The (001) surface of Cu3Ag (P4/nmm) was studied in r2SCAN, where its workfunction equals 4.3 eV.
The (310) facet of orthorhombic silver iridium oxide (AgIr3O8) (Cmmm) was studied in r2SCAN, where its workfunction equals 6.6 eV.
The (10-14) surface of Y2C electride (R-3m) was studied in r2SCAN+D4, where its workfunction equals 2.7 eV. Measurements on Y2C (R-3m) find a work function of 2.9 eV (polycrystal, photoelectron spectroscopy).
Within PBEsol, the (113) surface of HfZrAl6 (P4/mmm) is found to have a workfunction of 3.9 eV.
The (131) facet of orthorhombic FeIr5 intermetallic (Cmmm) was studied in r2SCAN, where its workfunction equals 5.3 eV.
The (100) facet of cubic YMnCo4 intermetallic (F-43m) was studied in r2SCAN, where its workfunction equals 4.1 eV.
the (11-21) trigonal Hf6ON2 surface (P-31m) was studied in r2SCAN, where its workfunction equals 3.9 eV.
Within r2SCAN, the (110) facet of cubic LuZrPd6 intermetallic (Fm-3m) is found to have a workfunction of 4.1 eV.
Within r2SCAN, the (310) surface of Nb2RhB2 (P4/mnc) is found to have a workfunction of 4.3 eV.
Within PBEsol, the (13-1) surface of CoNi2Si6 (C2/c) (no spin) is found to have a workfunction of 4.9 eV.
The (110) facet of cubic TiRe2Al intermetallic (Fm-3m) was studied in r2SCAN, where its workfunction equals 4.3 eV.
Within r2SCAN, the (01-12) facet of trigonal lithium antimonide (Li8Sb) (P-3m1) is found to have a workfunction of 2.8 eV.